DFT results

nickel palladium silicide (NiPdSi2) (P21/m)
functional: r2SCAN meta-GGA
modulus of rigidity: 74 GPa
Young's modulus E: 193 GPa

normal spinel magnesium indium sulfide
functional: r²SCAN+rVV10
ρ_calc: 4.07 g/cm³
formation energy with respect to competing phases: -10 meV atom⁻¹
atomization energy per atom: 3.83 eV per atom
measured: density 4.132 g/cm³ (spinel, X-ray density)

CoO2 (C2/m), double counting: fixed, bands: pbesol, kelvin: 600
functional: PBEsol+DMFT at 600 K with a fixed double counting, paramagnetic
energy gap from paramagnetic DMFT: 0.0 eV
effective mass enhancement from dynamical mean-field theory: 1.74
Sommerfeld coefficient γ per formula unit from DMFT: 18.1 mJ/(mol K²)
largest dynamically screened local magnetic moment along a single axis in the paramagnetic phase (DMFT): 0.57 μB
maximum instantaneous local moment along a single axis (DMFT): 1.54 μB

strontium phosphide (SrP2) (Pna21)
functional: r2SCAN meta-GGA
ΔE_f: -0.9 eV per atom

yttrium indium oxide (P63/mmc)
functional: r²SCAN+rVV10
magnetization M: 0.0 μ_B/atom

C16 Zr2Ni (I4/mcm)
functional: r2SCAN meta-GGA
modulus of rigidity: 18 GPa
Young's modulus E: 51 GPa
measured: Zr2Ni (I4/mcm): Young's modulus 76.82 GPa (polycrystal, film, nanoindentation)

Co3Cu3Te2O12 (I213)
functional: r²SCAN+U
site magnetic moment (max.): 2.59 μB
net magnetization: 0.16 T
energy gain of the FM state over the most stable alternative spin configuration: -9 meV per magnetic atom

InAsS (Pnma)
functional: r²SCAN+rVV10
mean atomic volume: 25 Å3/atom

ScMgIn (P63/mmc), (11-20) surface
functional: r2SCAN meta-GGA
surface formation energy: 1.1 J m-2

GaAl2P3O12 (C2)
functional: r2SCAN meta-GGA
theoretical direct gap E_g^dir: 6.07 eV

KCaP (P4/nmm)
functional: r2SCAN meta-GGA
modulus of rigidity: 12 GPa
Young's modulus E: 32 GPa

Ti-Fe-Al compound Ti2Fe4Al3 (P-3m1)
functional: r2SCAN meta-GGA
ΔE_f: -0.3 eV per atom